Compound	Symmetry	System	Method	Remark	Result	experiment
orthorhombic Ni2GeSi	#31	-	DFT (PBE)	-	bulk modulus B 148 GPa	-
orthorhombic Cs2SnGeBr4Cl2	#47	-	WC	doubtful: it includes the strain energy of another functional's geometry	formation energy referenced to the P4/mmm phases of Cs2SnGeBr6 and Cs2SnGeCl6 8.753 meV/atom	-
MnSe	R-3m	Al substituting for Mn, 1 in 14	r2SCAN meta-GGA	-	total spin moment per cell 4 μ_B; largest atomic spin magnetic moment 4.370 μ_B	-
tetragonal TlBiF4	#113	-	DFT (PBE)	-	formation energy per atom -2.2 eV per atom	-
zincospiroffite (Zn2Te3O8)	-	(0 0 1)-oriented surface, 5.8 Å slab	HSE06@PBE	-	theoretical band gap 4.9 eV	bulk Zn2Te3O8 (C2/c): band gap 3.75 eV (single crystal, optical absorption)
orthorhombic WMoC2	#25	neutral C-site vacancy (next to 4 Mo and 2 W), 32-atom supercell, referenced to the pure elements	WC	doubtful: it includes the strain energy of another functional's geometry	ΔEf 2.5 eV	-
tetragonal B2Te5(1 0 0)	#87	12.0 Å slab	PBE+D3(BJ)	doubtful: it includes the strain energy of another functional's geometry	γ_surf 0.4 J/m^2	-
rhombohedral Al8AsP3Sb4	#160	-	DFT (PBEsol)	-	average electron effective mass 0.18 mₑ	-
rhombohedral MgZnO2(11-20)	#166	9.1 Å slab	DFT (PBE)	-	E_vac − E_CBM 3.8 eV	-
orthorhombic Ga4AlP5	#44	-	r2SCAN meta-GGA	-	theoretical band gap 1.9 eV	-
w-BN	P63mc	(11-20) surface, 7.6 Å film	non-SCC DFTB+LJ (tight binding)	-	theoretical band gap 4.6 eV	bulk BN (hexagonal, P63/mmc): band gap 5.96 eV (indirect)
cubic LaBi3Se4	#221	-	DFT-LDA	-	formation energy per atom -0.6 eV per atom	-
cristobalite-type BPO4	I-4	neutral P vacancy, 48-atom cell, from the pure elements	r2SCAN meta-GGA	doubtful: the run may have ended in a false, metastable or unconverged electronic or spin state	ΔEf 17.1 eV	-
tetragonal Zn3SeTe2	#119	neutral Se-site vacancy, 30-atom supercell, referenced to the pure elements	MACE-MPA-0 (machine-learned potential)	-	ΔEf 3.2 eV	-
orthorhombic TiGeSi(1 1 0)	#22	4.2 Å slab	DFT (PBEsol)	-	N(E) within ~0.2 eV of EF 0.512 states/eV per atom	-
tetragonal bismuth oxytelluride (Bi2O2Te)	#139	-	MACE-MPA-0 (machine-learned potential)	-	volume 21 Å³/atom	-
CsK3Pb2O6	Pm	-	SevenNet-0 (machine-learned potential)	-	volume 21 Å³/atom	-
trigonal Ti4Al2CN(11-20)	#164	4.5 Å slab	r2SCAN meta-GGA	-	N(E) within ~0.2 eV of EF 0.739 states/eV per atom	-
hexagonal CSi5	#187	neutral Si antisite on the C site, 36-atom supercell	r2SCAN meta-GGA	-	N(E) within ~0.4 eV of EF 0.094 states/eV per atom	-
rhombohedral Ga2TeSe	#160	two-dimensional (2D) nanosheet, 3 monolayers	r2SCAN+D4	doubtful	E_vac − E_CBM 3.7 eV	-
Ga3Al2P2As3	R3m	neutral H interstitial, 30-atom cell, from the pure elements	SevenNet-0 (machine-learned potential)	-	ΔEf 0.7 eV	-
orthorhombic Fe3Co2Ni	#65	-	PET-OMat-S (machine-learned potential)	-	VRH shear modulus G 56.48 GPa; VRH-averaged elastic modulus E 152.7 GPa	-
α-lead fluoride(0 1 0)	-	9.6 Å slab	RPBE	doubtful: it includes the strain energy of another functional's geometry	γ_surf 0.2 J/m^2	-
orthorhombic Fe2CoNi(1 1 0)	#47	6.1 Å slab	DFT (PBEsol)	-	γ_surf 2.5 J/m^2	-